First-principles data

EAM (force field) gives the (110) surface of ZrTiPd [I4mm] (11.2 Å film) a surface energy of 1.47 J/m². v2-sregTM predicts that IrRh [Pmmn, orthorhombic] has a density of states within about 0.2 eV of the Fermi level of 1.095 states/eV per atom. PBEsol gives NdIrP [I41md, tetragonal] a lattice constant a of 4.010 Å, a lattice constant c of 14.16 Å, a density of 10.71 g/cm³, a mean distance to the nearest neighbour of 2.572 Å and a shortest distance between two atoms of 2.337 Å. Experimentally, it has a = 4.065, c = 14.221 Å (X-ray diffraction). r2SCAN gives Pd7BiAs2 [Fmmm, orthorhombic] a volume of 17.1 Å³ per atom. r2SCAN gives substitutional W on the Mg site (W(Mg)) in MgGeO3 ilmenite (1 of 8 replaced) a substitution energy of 7.80 eV. HISS+SOC predicts that the (110) surface of Pb4SSe2Te [P4/mmm] (15.4 Å film) has a calculated band gap of 0.29 eV. SevenNet-0 (machine-learned potential) predicts that Zr4VIrGa2 [I4/mmm, tetragonal] (remark: doubtful: the cell and its end members may not have kept one structure) has an energy of mixing from Zr5IrGa2 and V5IrGa2 in the I4/mmm structure of -58.20 meV/atom. BLYP gives a (0001)-oriented film of CoNi2 (film thickness ~12 Å, {111}-oriented with respect to the parent cubic axes, Pt in place of the outermost Ni) a density of states within about 0.2 eV of the Fermi level of 1.194 states/eV per atom, a spin polarisation near the Fermi level of -69.66 % and a largest spin moment on one atom of 1.772 μB.